ScBi2S4Br (space group C2/m), neutral Bi vacancy, 48-atom cell; DFT-LDA; calculated widest gap near the Fermi level 1.320 eV; calculated gap between filled and empty levels 0.186 eV
AgScTe2 (space group R3m), V_{Te}× defect (6-fold site), 28-atom simulation cell; r2SCAN meta-GGA; calculated widest gap near the Fermi level 1.137 eV; calculated gap between filled and empty levels 1.137 eV
Sr2SiS4 (space group P21/m), Bi substituting for S (site 2 of 3), 1 in 16; HSE06 hybrid DFT; calculated widest gap near the Fermi level 1.324 eV; calculated gap between filled and empty levels 1.200 eV; net spin moment of the cell 1 μB; largest spin moment on one atom 0.278 μB [experimental value: Sr2SiS4 (P21/m): optical gap 4.35 eV (roughly, the onset of absorption, at an unstated temperature, by diffuse reflectance, on a powder)]
MgVO3 (space group Cmcm); r²SCAN+D3(BJ)-ATM (remark: doubtful); calculated widest gap near the Fermi level 2.074 eV
Cd2HgZnTe4 (space group R3m), Bi substituting for Te (next to 1 Cd and 3 Hg), 1 in 16; HSE06 hybrid DFT; calculated widest gap near the Fermi level 0.490 eV; calculated gap between filled and empty levels 0.000 eV
W2MoSe2Te4 (space group P-6m2); r²SCAN0; calculated widest gap near the Fermi level 0.797 eV; calculated gap between filled and empty levels 0.797 eV
MgBa2SeO6 (space group Fm-3m), V_{Mg}× defect, 40-atom simulation cell; PBE0 (remark: doubtful: the moment doesn't fit the electron count, so bands are partly filled on this k-mesh); calculated widest gap near the Fermi level 3.224 eV; calculated gap between filled and empty levels 0.000 eV; net spin moment of the cell 1 μB; largest spin moment on one atom 0.070 μB
Ti2N2O (space group P1); DFT-LDA; calculated widest gap near the Fermi level 1.095 eV; calculated gap between filled and empty levels 1.095 eV
AlBaBO3F2 (space group P-62c); RS-DDH; calculated widest gap near the Fermi level 10.10 eV; calculated gap between filled and empty levels 10.10 eV [experimental value: optical gap 7.52 eV (UV absorption edge)]
AlInO3 (space group R3); DFT (PBEsol); calculated widest gap near the Fermi level 2.579 eV; calculated gap between filled and empty levels 2.579 eV
SrGeBr4 (space group C2), Ga_{Ge} defect, 1 of 6 replaced; OFR2; calculated widest gap near the Fermi level 1.453 eV; calculated gap between filled and empty levels 0.711 eV
ZrTeSe4 (space group P2/m); HSE06+D3(BJ); calculated widest gap near the Fermi level 1.165 eV; calculated gap between filled and empty levels 1.165 eV
SnMnAg2S4 (space group I-4); evGW@r²SCAN; calculated widest gap near the Fermi level 1.584 eV; calculated gap between filled and empty levels 1.584 eV [experimental value: SnMnAg2S4 (monoclinic): band gap 2.0 eV]
HNiOF (space group R3m), V_{H}× defect, 28-atom simulation cell; HSE06 hybrid DFT; calculated widest gap near the Fermi level 2.715 eV; calculated gap between filled and empty levels 2.192 eV; net spin moment of the cell 15 μB; largest spin moment on one atom 1.804 μB
Mg2C3 (space group C2/m), Ca substituting for Mg, 1 in 24; SCAN+rVV10; calculated widest gap near the Fermi level 1.773 eV; calculated gap between filled and empty levels 1.773 eV
ordered In0.2Ga0.8P0.8As0.2 (space group R3m), P_{Ga}× defect (site 4 of 4), 30-atom simulation cell; PBE0+SOC; calculated widest gap near the Fermi level 1.011 eV; calculated gap between filled and empty levels 1.011 eV
chalcopyrite CuBSe2 (space group I-42d), I substituting for Se, 1 in 16; PBE0; calculated widest gap near the Fermi level 1.671 eV; calculated gap between filled and empty levels 1.671 eV; net spin moment of the cell 1 μB; largest spin moment on one atom 0.230 μB
LuAG (Al5Lu3O12), Ti_{Lu} defect, 1 of 12 replaced; DD-RSH-CAM; calculated widest gap near the Fermi level 6.459 eV; calculated gap between filled and empty levels 6.459 eV; net spin moment of the cell 1 μB; largest spin moment on one atom 0.854 μB [experimental value: undoped Al5Lu3O12 (garnet, Ia-3d): band gap 7.0 eV]
Bi2S3O12 (space group C2/c), Sb_{Bi} defect, 1 of 4 replaced; r2SCAN meta-GGA (remark: doubtful: the cell isn't fully relaxed); calculated widest gap near the Fermi level 4.846 eV; calculated gap between filled and empty levels 4.846 eV
HfO2 (space group P42/nmc), Fe substituting for Hf, 1 in 16; r2SCAN meta-GGA (remark: doubtful); calculated widest gap near the Fermi level 1.596 eV [experimental value: undoped HfO2 (phase not stated): band gap 5.9 eV]
Na2HOBr (space group P2_1/m), V_{H}× defect, 30-atom simulation cell; WC; calculated widest gap near the Fermi level 2.742 eV; calculated gap between filled and empty levels 0.620 eV
CdC4N2H4Cl2 (space group C2/m); HSE06 hybrid DFT; calculated widest gap near the Fermi level 4.010 eV; calculated gap between filled and empty levels 4.010 eV
NiMnNa2O4 (space group P2/m), Mn_{Ni}× defect, 32-atom simulation cell; r2SCAN meta-GGA; calculated widest gap near the Fermi level 0.590 eV; calculated gap between filled and empty levels 0.000 eV
Ga2S2Te (space group I4_1md), I_{Te} defect, 1 of 6 replaced; r2SCAN meta-GGA; calculated widest gap near the Fermi level 1.970 eV; calculated gap between filled and empty levels 0.000 eV